With r2SCAN+SOC, we obtain for Heusler AlRu₂Nb (+1.6% axial strain in the [001] direction) a volume per atom of 14.7 Å³ per atom. When unstrained AlRu2Nb (Fm-3m) is measured, the volume is 14.43 Å³/atom (diffraction).
Calculations on cubic PdMoTiZr (space group F4̄3m) with EAM (force field) yield a K0 of 161 GPa.